Q: What does DFT-r2SCAN give for the Hf-Ni compound HfNi3 in I4/mmm?
A: The bulk modulus B_0 is 196 GPa.

Task: estimate the DFT-r2SCAN result for Ta4Nb4NiBeSi2 in P4.
Answer: shear modulus G 122 GPa and Young's modulus E 305 GPa

Task: estimate the DFT-r2SCAN result for EuGe26Si26Se in R3m.
Answer: formation energy 0.1 eV per atom

Q: What does r2SCAN+rVV10 give for NaTi5O4 (sodium titanium oxide) in R3m?
A: The formation energy is -2.3 eV per atom.

Q: What does r2SCAN+rVV10 give for CaY2ThTe6 (calcium yttrium thorium telluride) in P-31m?
A: The ρ is 5.60 g/cm³, the ΔE vs. competing phases is 56 meV/atom and the cohesive energy of the solid is 4.83 eV per atom.

Task: estimate the DFT-HSE06 result for Sn2GeO6 in P321.
Answer: net spin moment 0.0 μB/atom

Q: What does a calculation of effective masses (r2SCAN on HSE06's structure, without spin-orbit coupling) give for BN in R3m?
A: The DOS effective mass of electrons m_de is 1.52 m_e, the valence-band DOS effective mass is 1.55 m_e, the avg. m_h* is 0.94 m_e, the smallest vertical gap to the next band up among states near the conduction band edge is 0.13 eV, the electron effective mass in the lightest direction is 0.48 m_e and the m*_e along the heaviest axis is 1.05 m_e.

Task: estimate the DFT-r2SCAN result for LaCoSi (lanthanum cobalt silicide) in P4/nmm.
Answer: shear modulus G 35 GPa and Young's modulus E 85 GPa

Q: What does r2SCAN+rVV10 give for HgSb2F12 in R-3?
A: The average volume per atom is 14 A^3/atom.

Q: What does DFT-r2SCAN give for rocksalt zirconium monoarsenide?
A: The computed band-gap energy is 0.0 eV.
Experimentally, ZrAs (P63/mmc) has a band gap of 0 eV (metallic, no gap).

Q: What does DFT-r2SCAN give for SrPtO3 (strontium platinum oxide) in Pnma?
A: The average volume per atom is 13 A^3/atom.

Q: What does DFT-HSE06 give for NaMgH3 in Pnma?
A: The computed band-gap energy is 4.5 eV.